| Crystal | Symmetry | System | measured | Theory | Remark | Static relative permittivity |
|---|---|---|---|---|---|---|
| Lu2BiSbO6 | R3 | - | - | DFT (PBEsol) | - | 15.9 |
| RbBe2F5 | C2 | sheared by +6.75% between the [001] and [010] axes | - | DFT (PBEsol) | - | 5.3 |
| ordered Mg0.75Zn0.25Se | Cmmm | - | - | DFT (PBEsol) | doubtful | 30.3 |
| MgAs2O6 | P-31m | - | - | DFT (PBEsol) | - | 10.3 |
| AlB2P2As | I-4m2 | - | - | DFT (PBEsol) | doubtful | 11.2 |
| α-Zn2V2O7 | - | -0.5% strain applied along the [001] axis | unstrained Zn2V2O7 (C2/c): static permittivity = 9.67 (polycrystal, microwave dielectric measurement) | DFT (PBEsol) | - | 9.9 |
| LuS2 | C2/m | - | - | DFT (r2SCAN) | - | 11.3 |
| La3YO4F4 | I4mm | - | - | DFT (r2SCAN) | - | 14.4 |